Calculated properties

When RbKHfTaON3 in Pbca is calculated with DFT-r2SCAN, the cell volume per atom is 19 Å³/atom.

We ran DFT-r2SCAN on TiNb2Al in Ama2, #40 (remark: the magnetic order is undecided) and found that its magnetic moment is 0.1 μB/atom.

When K2NaFeF6 in Fm-3m, #225 is calculated with DFT-r2SCAN, the cell volume per atom is 14 Å³/atom.

We ran DFT-r2SCAN on the (102) surface of zirconium disilicide (ZrSi2) in P4_2/nmc, #137 and found that its surface formation energy is 1.7 J/m².

When Na2Zn17 in R-3m, #166 (wavelength: 633, thickness: 10) is calculated with DFT-PBEsol, the minimum plasma energy over polarizations is 5.21 eV, the median-to-maximum ratio of the plasma frequencies along the three principal axes is 1, the R at 633 nm is 80 %, the −Re(ε)/Im(ε) at a wavelength of 633 nm is 1.14, the CIELAB lightness is 91 and the a* value is 0.00.

When calcite-type aluminum orthoborate is calculated with DFT-r2SCAN, the band gap temperature coefficient near 300 K at fixed lattice (r2SCAN phonons) is -0.431 meV/K.

When iron oxybromide (FeOBr) in Pmmn, #59 is calculated with r2SCAN+U, the bulk modulus B_0 is 31 GPa.

We ran DFT-r2SCAN on CrMoO4 in Cmmm, #65 and found that its G is 124 GPa and its E-modulus is 318 GPa.

When AgMnSe2 in P3m1, #156 is calculated with G0W0 from PBEsol, the τ_e at 2 eV (G₀W₀, PBEsol starting point) is 2.2 fs, the electron inelastic mean free path at 2 eV (G0W0 on top of PBEsol) is 0.6 nm, the electron inelastic mean free path at 5 eV (G0W0 on top of PBEsol) is 1.4 nm, the τ_h at 2 eV (G₀W₀, PBEsol starting point) is 4.1 fs, the inelastic mean free path λ_h for holes at 2 eV from one-shot GW with a PBEsol starting point is 1.1 nm and the λ_maj/λ_min for 2 eV electrons (G0W0/PBEsol) is 18.8.

When TaAlB4 in P6/mmm, #191 is calculated with DFT-r2SCAN, the signed spin polarisation of the current (majority +, minority −) is 0.00 %, the min. plasma freq. over all directions is 4.29 eV, the intraband plasma frequency maximised over crystal directions is 5.20 eV, the ρλ figure of merit is 18.0 10⁻¹⁶ Ω m², the product of bulk resistivity and mean free path along the most favourable axis is 16.3 10⁻¹⁶ Ω m² and the (ρλ)_max (worst axis) is 22.7 10⁻¹⁶ Ω m².

We ran r2SCAN+rVV10 on SbNOF6 in P1, #1 and found that its bulk modulus B_0 is 20 GPa.

When the (1-10) surface of barium orthotellurate (Ba3TeO6) in P-1, #2 is calculated with DFT-r2SCAN, the surface formation energy is 0.9 J/m².

When AgAlO2 (P63/mmc) is measured, the volume is 11.09 Å³/atom (diffraction). We ran a learned potential, at 300 K with vibrations, on a structure that the potential relaxed and DFT didn't on silver aluminate (AgAlO2) in R-3m, #166 and found that its volume at 300 K from a machine-learned potential including vibrational effects is 10.96 Å³/atom.

When CrTi3(PO4)6 in R3, #146 is calculated with DFT-r2SCAN, the BTE-calculated LTC along the a axis at 300 K using r2SCAN is 1.39 W/(m K), the lattice contribution to the thermal conductivity along b at 300 K (Boltzmann transport, r2SCAN meta-GGA) is 1.39 W/(m K), the lattice thermal conductivity along the c axis at 300 K (BTE, r2SCAN) is 1.32 W/(m K), the r2SCAN BTE mean free path Λ_50 at 50% thermal conductivity accumulation at 300 K is 1.1 nm, the Tr(κ_L)/3 of the isotopically pure material at 300 K (BTE, r2SCAN functional) is 1.37 W/(m K) and the Γ_4ph/Γ_total of heat-carrying phonons at 300 K (r2SCAN, BTE) is 27.4 %.

When WMo3Se2S6 in R3m, #160 is calculated with HSE06+D3, the magnetic moment is 0.0 μB/atom.

We ran DFT-r2SCAN on ScTiH3 in P4/nmm, #129 and found that its G is 67 GPa and its E-modulus is 168 GPa.

We ran DFT-r2SCAN on Sr4Zr3O10 in Pbca, #61 and found that its cell volume per atom is 15 Å³/atom.

We ran DFT-HSE06 on Te2Se in P2_12_12, #18 and found that its calculated minimum direct band gap is 2.01 eV.

We ran DFT-r2SCAN on the (112) surface of CsRbLuGaO4 in I-4 and found that its surface formation energy is 0.8 J/m².

We ran DFT-r2SCAN on the (100) surface of Ag2InBTe4 in I-4, #82 and found that its surface formation energy is 0.4 J/m².

When ZnGa2GeN4 in Pmn21 (temperature: 300) is calculated with Boltzmann equation in PET-MAD, on a structure that the potential relaxed and DFT didn't, the average κ_L at 300 K (MLIP, BTE) is 93.55 W/(m K), the κ_L along the highest-κ_L direction (BTE, MLIP, 300 K) is 96.26 W/(m K), the lowest principal lattice thermal conductivity (LTC) at 300 K from a phonon BTE calculation with a machine learning potential (MLP) is 89.19 W/(m K), the κ_L,max/κ_L,min at 300 K (MLIP, BTE) is 1.08, the average isotopically pure lattice thermal conductivity at 300 K (BTE, machine-learning potential) is 102.76 W/(m K) and the phonon ⟨Γ/ω⟩ at 300 K (MLIP, BTE) is 0.46 %.

We ran DFT-r2SCAN on Sr4PtSb2 in I-42d, #122 and found that its bulk modulus B_0 is 35 GPa.

When Mg4Se3S in R3m, #160 is calculated with HSE06, on the structure from r2SCAN+rVV10, of the electrons alone, at long wavelengths, the index of refraction calculated with HSE06 is 2.386 and the HSE06 birefringence is 0.005.

We ran DFT-PBEsol on the (100) surface of Zr2CN in Fd-3m, #227 and found that its vacuum work function is 3.0 eV.

When ZnAl3GeN5 in P1, #1 is calculated with DFT-r2SCAN, the ΔH_f is -1.1 eV/atom.

We ran r2SCAN+U on perovskite YTiO3 and found that its G is 76 GPa and its E-modulus is 202 GPa.

We ran DFT-HSE06 on CuBe2BSe4 in I-42m, #121 and found that its calculated minimum direct band gap is 3.03 eV and its calculated E_g (with SOC) is 2.94 eV.

When Si2P2O in P-3m1, #164 is calculated with r2SCAN+rVV10, the ΔH_f is -1.0 eV/atom.

We ran r2SCAN+rVV10 on aluminum vanadate (AlVO4) in P-1, #2 and found that its cell volume per atom is 12 Å³/atom.

When sodium ditungstate (Na2W2O7) in P2_1, #4 is calculated with DFT-r2SCAN, the magnetic moment is 0.0 μB/atom.

When CdSnTe2 in I-42d, #122 (temperature: 300, bands: hse06, doping: 20) is calculated with Boltzmann transport with scattering in proportion to the density of states (r2SCAN's bands fitted to HSE06's, with spin-orbit coupling), the S (n-type, 10²⁰ cm⁻³, 300 K, τ ∝ 1/DOS) is -42 μV/K and the thermopower at p = 10²⁰ cm⁻³ and T = 300 K with a scattering rate proportional to the density of states is 76 μV/K.

We ran DFT-r2SCAN on NaSn4As3 in R-3m, #166 and found that its root mean square Fermi velocity is 5.21 10⁵ m/s.